DFT results

Calculations on CoHf2Sb (P2_1/m) with r2SCAN meta-GGA yield a near-Fermi-level density of states (DOS, window half-width ≈ 0.4 eV) of 0.587 states/eV per atom.
With r2SCAN meta-GGA, we obtain for Zr4Mn3Rh (P4/mmm) a ρ of 7.155 g/cm^3, a mean nearest-neighbour distance of 2.869 Å, an a of 3.286 Å, a unit-cell edge length c of 13.60 Å and an average distance d_avg from Zr to the 14 nearest atoms of 3.070 Å.
Calculations on CoTi2Sc (P2_1/m) with r2SCAN meta-GGA yield an average distance d_avg from Sc to the 2 nearest atoms of 2.621 Å.
With r2SCAN meta-GGA, we obtain for Bi4Pb2ZnMg (P4/mmm) (2 + 2 superlattice) a near-Fermi-level density of states (DOS, window half-width ≈ 0.4 eV) of 0.496 states/eV per atom.
Calculations on Hf4Mo (C2/m) with r2SCAN meta-GGA yield a formation energy of 0.0 eV atom⁻¹.
With r2SCAN+rVV10, we obtain for 1T-CrTe2 an average volume per atom of 26 Å^3/atom.
With HSE06 hybrid DFT, we obtain for NiTlCsSe2 (Imm2) a calculated band gap of 1.0 eV.
With r2SCAN+SOC, we obtain for Ir5WTa6 (Cmmm) (remark: doubtful: it includes the strain energy of another functional's geometry) a formation energy of -0.5 eV atom⁻¹.
With r2SCAN meta-GGA, we obtain for Ru2Mn2ScLuGe4 (C222) a ρ of 8.195 g/cm^3, a mean nearest-neighbour distance of 2.566 Å, an a of 5.588 Å, a unit-cell edge length b of 10.67 Å, a unit-cell edge length c of 5.591 Å and an average distance d_avg from Ge to the 5 nearest atoms of 2.447 Å.
Calculations on BiCuPtBa2Sb (P-6m2) (1 + 1 superlattice) with BLYP (remark: doubtful: it includes the strain energy of another functional's geometry) yield a formation energy of -0.8 eV atom⁻¹.
With r2SCAN meta-GGA, we obtain for Al2Pt2Co2TiTa (P2/m) (2 + 2 superlattice) a formation energy of -0.5 eV atom⁻¹.
Calculations on Pt3Nb (I4/mmm) with r2SCAN+D3(BJ) yield an average volume per atom of 15 Å^3/atom. As measured, Pt3Nb (P21/m) has a volume of 15.35 Å³/atom (diffraction).
With rSCAN, we obtain for AlYAg2 (Fm-3m) a near-Fermi-level density of states (DOS, window half-width ≈ 0.4 eV) of 0.376 states/eV per atom.
With SG4, we obtain for AgPtIr2Mo4 (Pmm2) a formation energy of -0.1 eV atom⁻¹.
Calculations on ordered Hf0.5Ti0.5Nb2 (C2/m) (2 + 2 superlattice) with HSE06 hybrid DFT (remark: doubtful: this method may have relaxed the cell to another structure than the given one) yield a formation energy of 0.1 eV atom⁻¹.
With MACE-MPA-0 (machine-learned potential), we obtain for Cs3CuAgI (P4/mmm) (1 + 1 superlattice) a bulk modulus B of 9 GPa.
Calculations on AuPd2Ni2 (Pmmn) (2 + 2 superlattice) with GGA-PBEsol yield an average distance d_avg from Pd to the 11 nearest atoms of 2.674 Å.
With GGA-PBEsol, we obtain for ScAg4Sn (F-43m) a near-Fermi-level density of states (DOS, window half-width ≈ 0.4 eV) of 0.677 states/eV per atom.
With r2SCAN+D3(BJ)-ATM+SOC, we obtain for ordered Mo1.5W1.5Si (R32) (1 + 1 superlattice) a near-Fermi-level density of states (DOS, window half-width ≈ 0.4 eV) of 0.431 states/eV per atom.
Calculations on lithium niobate-type ZnGeO3 with SevenNet-0 (machine-learned potential) yield a formation energy of -1.5 eV atom⁻¹.
Calculations on ZrTiGe4 (Amm2) with r2SCAN meta-GGA yield a near-Fermi-level density of states (DOS, window half-width ≈ 0.4 eV) of 0.327 states/eV per atom.
With GGA-PBEsol, we obtain for PdPtNi6 (P-3m1) (2 + 2 superlattice) a magnetic moment per atom of 0.5 μB per atom.
With MS-B86bl, we obtain for alpha-Cr2Ti a formation energy of 0.0 eV atom⁻¹.
With GGA-PBEsol, we obtain for Cu2Nb (Fd-3m) an average volume per atom of 13 Å^3/atom.
With BEEF-vdW, we obtain for MnZr4 (I4/m) a near-Fermi-level density of states (DOS, window half-width ≈ 0.4 eV) of 1.181 states/eV per atom.
With PBEsol+D3(BJ), we obtain for Bi2PbZn (P4/mmm) a near-Fermi-level density of states (DOS, window half-width ≈ 0.4 eV) of 0.532 states/eV per atom.
With r2SCAN meta-GGA, we obtain for TaSi2 (Fddd) a ρ of 9.017 g/cm^3, a mean nearest-neighbour distance of 2.532 Å, an a of 4.768 Å, a unit-cell edge length b of 8.512 Å, a unit-cell edge length c of 8.608 Å and an average distance d_avg from Ta to the 10 nearest atoms of 2.719 Å. In the lab, TaSi2 (P6222) shows a density of 9.14 g/cm³ (given as specific gravity).
Calculations on Sr2CuBi (Fm-3m) with PBEsol+D3(BJ) (remark: doubtful: it includes the strain energy of another functional's geometry) yield a formation energy of -0.5 eV atom⁻¹.
Calculations on a 2D sheet of Po2Bi2S (two layers, parallel, Po over Po) with rev-vdW-DF2 yield a binding energy per unit area between the two layers of 0.207 J m⁻².
With r2SCAN meta-GGA, we obtain for AlScCu2O4 (R-3m) (1 + 1 superlattice) an average volume per atom of 11 Å^3/atom.
Calculations on CdZnAu2Mg4Ba2 (P4mm) (2 + 2 superlattice) with HSE06 hybrid DFT yield a calculated band gap of 0.0 eV.
With PET-MAD-S 1.6 (machine-learned potential), we obtain for Cs2AgF5 (P4/mmm) an average volume per atom of 22 Å^3/atom.